DFT results

PBE+SOC run on cubic perovskite BaSnO3, uniaxially strained by -1% along [111] finished: calculated band gap = 0.90 eV [experiment: unstrained BaSnO3 (Pm-3m): band gap 3.0 eV]
r2SCAN run on Na4CuPdF8 (P-1), -1.2% biaxial strain in the (001) plane (remark: doubtful) finished: calculated band gap = 1.06 eV
PBE+D3(BJ) run on monoclinic WMoS4 (#10) finished: calculated band gap = 0.00 eV [experiment: WMoS4 (alloy, P63/mmc): band gap 1.4 eV (photoluminescence at ambient conditions)]
HSE06@PBE run on rhombohedral CsPbCl3 (#160), +0.5% (0001) biaxial strain finished: calculated band gap = 2.47 eV
WC run on trigonal CaCdPt5Zn5 (#156), same cell size and shape as CaCdNi5Zn5 finished: calculated band gap = 0.00 eV
PBE+D3(BJ) run on rhombohedral InGaSeTe (#160), -2% (0001) biaxial strain finished: calculated band gap = 0.00 eV
HSE06@PBE run on orthorhombic Sn3GeO8 (#71) finished: calculated band gap = 2.78 eV
RPBE run on tetragonal Ruddlesden-Popper Sr3Hf2O7 finished: calculated band gap = 3.72 eV
HSE06 run on tetragonal ZrTiO4 (#119), +2% (001) biaxial strain finished: calculated band gap = 3.64 eV [experiment: unstrained ZrTiO4 (alloy, Pbcn): band gap 3.65 eV (diffuse reflectance at room temperature)]
r2SCAN0 run on orthorhombic GaB3N2P2 (#25) finished: calculated band gap = 1.81 eV
r2SCAN run on tetragonal Li2PbWO6 (#83), same cell size and shape as Li2GeWO6 finished: calculated band gap = 1.39 eV
HSE06 run on monoclinic HfZrTi2O8 (#6) finished: calculated band gap = 4.54 eV
HSE06@PBE run on GaSe, isolated sheet, biaxially strained in plane by -2% finished: calculated band gap = 3.27 eV
HSE06 run on GeSSe, isolated sheet finished: calculated band gap = 0.76 eV
LDA run on Cd2SnGeAs4 (I-4) finished: calculated band gap = 0.00 eV
HSE06@PBE run on trigonal W2SSeTe2 (#156), at 1 GPa finished: calculated band gap = 1.02 eV
HSE06 run on β-HgS (F-43m) finished: calculated band gap = 0.42 eV [experiment: HgS (F-43m): optical gap 0.54 eV (film, absorption edge from transmission and reflection)]
AM05 run on monoclinic Mg4TeSSe2 (#6) finished: calculated band gap = 1.90 eV
PBE run on BiSbSe3, isolated sheet, biaxially strained in plane by +1.2% finished: calculated band gap = 0.56 eV
LDA run on rhombohedral ZrSn3Te8 (#166) finished: calculated band gap = 0.00 eV
PBE+D3(BJ) run on monoclinic LiAgF4 (#14), uniaxially strained by +3% along [100] finished: calculated band gap = 1.64 eV
PBE0@PBE run on trigonal Ga5Al3Te8 (#156) finished: calculated band gap = 1.46 eV
r2SCAN run on ScAlO3 (C2/m), -1.5% biaxial strain in the (001) plane finished: calculated band gap = 4.57 eV
r2SCAN run on monoclinic W3Mo5N8 (#8), -1% (001) biaxial strain finished: calculated band gap = 0.00 eV